DFT results

Compound	Symmetry	System	Theory	Remark	Result	experiment
Pb₂MoWO₈	I4̄	-2% uniaxial strain parallel to [110]	DFT-PBEsol	doubtful	hole mass (harmonic mean over directions) 1.310 m_e	-
CaZrPt₂Pb	Cmmm	P = 2 GPa	DFT-PBEsol	-	lattice constant a 10.52 Å; lattice constant b 11.21 Å; lattice constant c 3.450 Å; density 11.90 g/cm³; mean distance to the nearest neighbour 2.802 Å; mean distance from the Pt site to its 9 nearest neighbours 2.883 Å	-
Ga₃LuO₆	R3	-	DFT-PBEsol	-	hole mass (harmonic mean over directions) 2.447 m_e	-
2H-WSe2	P63/mmc	+4.5% biaxial strain in the (0001) plane, other dimensions held	PBE+D3(BJ)	-	energy relative to the unstrained cell 53.72 meV/atom; mean in-plane stress, positive in tension 8.903 GPa	-
Bi₃Sb₂Te₅	R3̄m	P = 1.5 GPa	DFT-PBEsol	-	theoretical band gap 0.0 eV	-
GeSi₅N₈	Pm	-	r²SCAN0	-	theoretical band gap 6.7 eV	-
HgZnS₂	P3m1	-	SevenNet-0 (machine-learned potential)	without LO-TO splitting	highest zone-center phonon 290 cm-1	-
ZB gallium monoarsenide	-	-	PBE+D3(BJ)	-	volume 23 Å³/atom	volume 22.59 Å³/atom (diffraction)